Simulation summary

revPBE predicts that fcc Co has a density of states within about 0.2 eV of the Fermi level of 1.184 states/eV per atom, a mean Fermi velocity of 3.700 10⁵ m/s, a spin polarisation near the Fermi level of -74.23 %, a shear modulus (Hill average) of 86.06 GPa, a Young's modulus (Hill average) of 223.7 GPa and an elastic constant C11 of 250.3 GPa. Experiment gives it a Young's modulus of 199.7 GPa (β (fcc), 298 K) and a C11 of 225 GPa (298 K). Experiment gives Co (P63/mmc) a shear modulus of 76.8 GPa (single crystal, Voigt-Reuss average of measured single-crystal constants).
GW (G0W0 from PBEsol) gives BaSnO3 in Pm-3m (on the lattice of SrSnO3) a calculated band gap of 2.99 eV. Experiment gives unstrained BaSnO3 (perovskite, Pm-3m) a band gap of 3.1 eV.
PET-OMat-S (machine-learned potential) predicts that O3-NaScO2 (biaxially strained by +3% in the (0001) plane) has an energy relative to the unstrained cell of 19.71 meV/atom and a mean in-plane stress, positive in tension of 8.341 GPa.
CHGNet 0.3.0 (machine-learned potential) predicts that α-Zr in P63/mmc (+3.38% shear strain between [0001] and [1-100]) has an energy relative to the unstrained cell of 0.690 meV/atom and a shear stress of 0.291 GPa.
DFT-r2SCAN gives a nanosheet of CuInP2Se6 an ionization energy of 5.16 eV.
HSE06@PBE predicts that a nanosheet of WS2 has a calculated band gap of 2.54 eV.
DFT-PBEsol gives Ga2AlN3 in P3m1 (biaxially strained by +0.75% in the (0001) plane) an electron effective mass of 0.22 electron masses.
rev-vdW-DF2 gives B2O3 in R-3c (biaxially strained by +2% in the (0001) plane) an electron effective mass of 0.64 electron masses.
DFT-PBEsol predicts that a nanosheet of ZrTiS2Se2 has a lattice constant a of 3.550 Å, a lattice constant b of 6.149 Å, a mean distance to the nearest neighbour of 2.485 Å, a height between the outermost atoms of 3.050 Å, a shortest distance from S to its first shell of neighbours of 2.420 Å and a longest distance from S to its first shell of neighbours of 2.510 Å.
PET-MAD-S 1.6+D3(BJ) (machine-learned potential) gives In2Al3N5 in R3m (+2% biaxial strain in the (0001) plane) a volume of 12.7 Å³ per atom.
vdW-DF-cx predicts that β-Si3N4 (initial structure: P63) has a calculated band gap of 4.14 eV. As measured, Si3N4 (amorphous) has a band gap of 5.0 eV (stoichiometric).
rigid-ion Morse (force field) predicts that BaSrZr2O6 in P4/mmm (biaxially strained by +0.75% in the (001) plane) has a volume of 14.8 Å³ per atom.
SevenNet-0 (machine-learned potential) gives Ag4PdNiSn2 in Pm (biaxially strained by +1% in the (001) plane) a volume of 17.7 Å³ per atom.
r2SCAN+rVV10 gives Al3B5Sb8 in P3m1 a density of states within about 0.4 eV of the Fermi level of 0.349 states/eV per atom.
DFT (LDA) predicts that ZrPtGe in F-43m has a formation energy of -1.05 eV per atom.
PET-OMAD-S (machine-learned potential) gives Sn in R-3 a volume of 30.5 Å³ per atom. When Sn (I41/amd) is measured, the volume is 27.05 Å³/atom (diffraction).